First-principles data

Zr2N2O (I4/mmm) | PBEsol (remark: doubtful: two programs disagree under PBEsol) | isotropically averaged linear thermal expansion coefficient (TEC) at room temperature 0.480 ×10⁻⁶ K⁻¹
YAu2Cd (Fm-3m) | r2SCAN | E_form -0.74 eV atom⁻¹
Al5PAs2Sb2 (Imm2) | PBEsol | computed lowest direct band-gap energy E_dir 0.864 eV
W6AlGe (Pm-3) | MACE-MPA-0 (machine-learned potential) | E_form 0.03 eV atom⁻¹
Sc3Tl2InSe6 (C2/m) | PBEsol | V/N 24.7 Å3/atom
CuGaAl (P4/nmm) | r2SCAN | E_form -0.16 eV atom⁻¹
LiYSe2 (R3m) | SCAN0 | computed electronic band gap 3.48 eV
SbSeCl (C2/m) | r2SCAN-L | computed electronic band gap 1.01 eV
Mo3C2 (R-3c) | LDA | V/N 11.4 Å3/atom
ZnRh3 (I4/mmm) | LDA | near-Fermi-level density of states (DOS, window half-width ≈ 0.2 eV) 0.695 states/eV per atom | average band velocity magnitude at EF 3.534 10⁵ m/s
AgCrO2 (Cmcm) | r2SCAN | highest zone-center phonon frequency of the computed cell 669.3 cm⁻¹ | largest single-site spin moment (m_max) 2.545 Bohr magnetons
La4Hg3Zn (P4/mmm), at 8 GPa | MACE-MPA-0 (machine-learned potential) | lowest q = 0 optical phonon frequency ν_opt (minus sign if imaginary) 42.09 cm⁻¹
GaCl3 (P-1) | HSE06+D3 | computed lowest direct band-gap energy E_dir 5.834 eV
Sr2LuAgF8 (I4/mmm) | r2SCAN+D3(BJ)-ATM | E_form -3.79 eV atom⁻¹
BaCu3 (R-3m), using the BaPt3 cell parameters | r2SCAN | ρλ along the c-axis 36.07 10⁻¹⁶ Ω m²
TaCr2SiC4 (P3m1), pressure: 4.5 GPa | LDA (remark: doubtful) | V/N 10.7 Å3/atom
MgCu2GeTe4 (I-42m) | B1WC | computed electronic band gap 0.93 eV
YAgTe2 (C2/m) | PBEsol on HSE06 bands + SOC | basal-plane component of the electron mobility tensor at room temperature 45.63 cm2/V·s | c-axis electron mobility μn (300 K) 11.90 cm2/V·s | p-type carrier mobility at room temperature (orientational average) 215.8 cm2/V·s | hole drift mobility μp (⊥ c, T = 300 K) 262.2 cm2/V·s | out-of-plane (c-axis) hole mobility at room temperature 123.0 cm2/V·s
GaAl3N2Sb2 (P3m1) | MS1 (remark: doubtful: it relaxed to a cell whose proportions differ from the given one's by over 8%) | E_form -0.27 eV atom⁻¹
FeSi (Pm-3m), -2% equibiaxial strain in (110) | PBEsol | computed electronic band gap 0.00 eV [measured: FeSi (cubic): band gap = 0.06 eV (approximate, at or below 100 K; gap disappears on warming)]
AgHg2InS4 (I-42m), +3% uniaxial strain along [001] | r2SCAN | ⟨ε⊥⟩ -1.293 %
LiLuS2 (P-3m1) | SevenNet-0 (machine-learned potential) | E_form -1.82 eV atom⁻¹
Ru2Co2PtNi (P4/mmm) | PBEsol | E_form 0.22 eV atom⁻¹
Nb11Ni (Immm) | SevenNet-0 (machine-learned potential) | lowest q = 0 optical phonon frequency ν_opt (minus sign if imaginary) 69.97 cm⁻¹
ScZrN2 (P4/mmm), -1% [110] uniaxial strain | r2SCAN | lowest q = 0 optical phonon frequency ν_opt (minus sign if imaginary) 242.3 cm⁻¹
Mg5ZnO6 (P-3m1), +1.5% biaxial strain in the (0001) plane | PET-OMat-S (machine-learned potential) | strain energy per atom 4.789 meV/atom | average in-plane stress (σxx + σyy)/2 (tensile > 0) 5.130 GPa
Co2GeS4 (I-42m) | TM | total magnetic moment per atom 0.00 μB per atom
NaClF2 (R-3m) | RPA@r2SCAN | E_form -1.70 eV atom⁻¹
HfNb5 (Cmmm) | PET-OMat-S (machine-learned potential) | E_form 0.04 eV atom⁻¹
B11 TiAg (P4/nmm), +2.4% axial strain along [110] at fixed cross-section | EAM (force field) | lowest q = 0 optical phonon frequency ν_opt (minus sign if imaginary) 75.19 cm⁻¹
chalcopyrite BeSiN2 | HISS | V/N 8.2 Å3/atom [measured: BeSiN2 (Pna21): volume = 8.36 Å³/atom (diffraction)]
K6OTe2 (Fm-3m) | PBEsol | electron effective mass m* 0.27 m0